LiN3 (C2/m): theory against experiment

### Density
| source | value | notes |
|---|---|---|
| GGA-PBEsol | 1.911 g/cm³ | calculated |
| r2SCANh | 1.91 g/cm³ | calculated |
| r2SCAN+D4 | 1.93 g/cm³ | calculated |
| r²SCAN | 1.9 g/cm³ | calculated |
| r2SCAN+rVV10 | 1.95 g/cm³ | calculated |
| lab | 1.83 g/cm³ | monoclinic |
| lab | 1.8 g/cm³ | - |
| lab | 1.84 g/cm³ | monoclinic |

### Bulk modulus
| source | value | notes |
|---|---|---|
| revPBE+D3, Reuss's bound, as under hydrostatic pressure | 34.6 GPa | calculated |
| vdW-DF3-opt2, Reuss's bound, as under hydrostatic pressure | 35.5 GPa | calculated |
| r2SCAN+D4 | 41.6 GPa | calculated |
| GGA-PBEsol | 36.7 GPa | calculated |
| revPBE+D3 | 40.6 GPa | calculated |
| SCAN | 41.2 GPa | calculated |
| HSEsol | 38.8 GPa | calculated |
| LDA | 48.8 GPa | calculated |
| optB88-vdW | 39.2 GPa | calculated |
| HSE | 34.6 GPa | calculated |
| r²SCAN | 39.5 GPa | calculated |
| PBEsol, Reuss's bound at 300 K, on the crystal relaxed again in that | 24.2 GPa | calculated |
| PBE0 | 34.8 GPa | calculated |
| r2SCAN+D3 | 41.7 GPa | calculated |
| lab | 19.1 GPa | equation of state |

### Formation energy
| source | value | notes |
|---|---|---|
| vdW-DF-cx | -0.211 eV/atom | calculated |
| LAK | -0.191 eV/atom | calculated |
| BEEF-vdW | -0.111 eV/atom | calculated |
| GGA-PBEsol | -0.231 eV/atom | calculated |
| vdW-DF2 | -0.16 eV/atom | calculated |
| PBE0 | -0.042 eV/atom | calculated |
| rVV10 | -0.211 eV/atom | calculated |
| LDA | -0.507 eV/atom | calculated |
| GGA-PBE | -0.104 eV/atom | calculated |
| r²SCAN | -0.162 eV/atom | calculated |
| HSEsol | -0.122 eV/atom | calculated |
| PET-OMat-S (machine-learned potential) | -0.235 eV/atom | calculated |
| r2SCAN+rVV10 | -0.213 eV/atom | calculated |
| HSE | -0.043 eV/atom | calculated |
| lab | 2.6 kcal/mol, or 0.0282 eV/atom | formation enthalpy, 298 K |
| lab | 11 kJ/mol, or 0.0285 eV/atom | formation enthalpy |
| lab | 10.79 kJ/mol, or 0.02797 eV/atom | formation enthalpy, thermochemical measurement |

### Highest zone-center phonon (calculated without LO-TO splitting)
| source | value | notes |
|---|---|---|
| r2SCANh | 2243 cm⁻¹ | calculated |
| GGA-PBEsol | 2235 cm⁻¹ | calculated |
| r²SCAN | 2215 cm⁻¹ | calculated |
| lab | 2092 cm⁻¹ | infrared-active asymmetric azide stretch |